Computed values

In5N3As2 in R3m, rhombohedral by r2SCAN => volume 20.1 Å³ per atom
Cu2PbCl6 in R3, rhombohedral by r2SCAN+D3(BJ) => volume 24.4 Å³ per atom
CuAgCdGeTe4 in I-4, tetragonal by rev-vdW-DF2 => volume 30.6 Å³ per atom
ordered Sr0.5Ca0.5F2 in P4/mmm, tetragonal by PET-OMAD-S (machine-learned potential) => volume 14.6 Å³ per atom
HfPb2GeO8 in Cmmm, orthorhombic by PBEsol => volume 12.5 Å³ per atom
Ba2Sr3Pd in C2/m, monoclinic by PET-OMAD-S (machine-learned potential) => volume 47.4 Å³ per atom
TiNbCr4 in F-43m, cubic by r2SCAN => volume 13.5 Å³ per atom
Ca3Ag2Ga in P4/mmm, tetragonal by LDA => volume 22.9 Å³ per atom
Hg2ZnSSe2 in Cm by HSE06 => volume 26.0 Å³ per atom
anatase titanium(IV) oxide in I4_1/amd, tetragonal, -2% biaxial strain in the (100) plane by GFN1-xTB (tight binding) => volume 10.0 Å³ per atom [experiment: unstrained TiO2 (I41/amd): volume = 11.36 Å³/atom (diffraction)]
In5NP3As in Imm2, orthorhombic, -3% uniaxial strain along [100] by SevenNet-l3i5 (machine-learned potential) => volume 24.1 Å³ per atom
HfTi2C3 in P-3m1, at 10 GPa by optPBE-vdW => volume 12.6 Å³ per atom
KRb3Sr4As4 in I4mm, tetragonal by r2SCAN => volume 39.3 Å³ per atom
TaNbCo6Al4 in I4/mmm, tetragonal by PET-OMat-S (machine-learned potential) => volume 12.5 Å³ per atom
ScYN2 in P4mm, tetragonal by PET-OMat-S (machine-learned potential) => volume 13.2 Å³ per atom
CsKCd2P2 in C2/m, monoclinic by PBEsol => volume 29.3 Å³ per atom
VW in Fd-3m, cubic by PET-OMAD-S (machine-learned potential) => volume 14.4 Å³ per atom
GaB2P3 in P3m1, trigonal by PBEsol => volume 14.1 Å³ per atom
Li2CdGeS3Se in Cm, monoclinic by PBEsol => volume 21.5 Å³ per atom
Nb2Ag in C2/m, monoclinic by r2SCAN => volume 17.6 Å³ per atom
C15 ZrCr2 by r2SCAN => volume 14.9 Å³ per atom [experiment: volume = 15.65 Å³/atom (diffraction)]
ordered Mg0.25Zn0.75Se in P3m1, trigonal by PBEsol => volume 23.3 Å³ per atom
HgCd3STe3 in R3m, rhombohedral by TM => volume 32.0 Å³ per atom
SrW2O6 in C2/m, monoclinic, -0.5% biaxial strain in the (001) plane by r2SCAN => volume 13.9 Å³ per atom